LDA run on orthorhombic C4Nb3V3 (Amm2, No. 38) finished: E_form = -0.22 eV/atom
HSE06+D3(BJ) run on monoclinic Nb2PtSe6 (C2/m, No. 12), V_{Se}× (site 3 of 3), 27-atom cell finished: electronic DOS in a window of about ±0.4 eV centered on the Fermi energy = 0.242 states/eV per atom
r2SCAN run on Ti2Co2NiSi4 (P-3m1), (11-20) surface, 3.8 Å film finished: ⟨d_NN⟩ = 2.198 Å, distance between the top and bottom atomic planes of the slab = 2.010 Å, min. internuclear distance = 2.152 Å
HSE06 run on monoclinic ordered GeS0.5Se0.5 (P21/c, No. 14), 2D form, 1 layer finished: calculated min. direct gap = 2.024 eV [measured: bulk GeS0.5Se0.5 (alloy, Pnma): smallest direct gap 1.38 eV (polarised absorption and photoreflectance)]
HSE06 run on tetragonal HfSi2Ti2 (P4/mbm, No. 127), (101) face, 7.5 Å film finished: electronic DOS in a window of about ±0.2 eV centered on the Fermi energy = 0.562 states/eV per atom
HISS+SOC run on trigonal Bi2Hg (P-3m1, No. 164) (remark: doubtful) finished: mean magnitude of the group velocity on the Fermi surface = 5.268 10⁵ m/s
r2SCAN run on Ba2Cd2Sb3 (C2/m), Ag substituting for Cd (site 1 of 2), 25% Ag finished: lattice constant a = 18.33 Å, b lattice parameter = 4.791 Å, unit-cell edge length c = 13.56 Å, average distance from the impurity site to the 4 nearest atoms = 2.935 Å, relative change in volume per atom = -0.853 %
HISS run on orthorhombic Ge6TaZr2 (C222, No. 21), (001) face, 20.8 Å film (remark: doubtful: it includes the strain energy of another functional's geometry) finished: E_surf = 1.76 J/m²
r2SCAN+SOC run on monoclinic AgCl6InK (C2, No. 5), (100) face, 10.4 Å film (remark: doubtful: it includes the strain energy of another functional's geometry) finished: E_surf = 0.16 J/m²
r2SCAN+rVV10 run on trigonal CoSSe (P3m1, No. 156), 2D form, 3 layers finished: ⟨d_NN⟩ = 2.265 Å, thickness excluding van der Waals radii = 12.88 Å, mean interlayer distance = 5.178 Å
r2SCAN run on monoclinic Ge3Si3Ta2Ti (C2, No. 5), (001) face, 13.3 Å film finished: electronic DOS in a window of about ±0.2 eV centered on the Fermi energy = 0.562 states/eV per atom
EAM (force field) run on tetragonal Co3MoNi4 (I4/mmm, No. 139), (100) face, 5.2 Å film finished: E_surf = 1.94 J/m²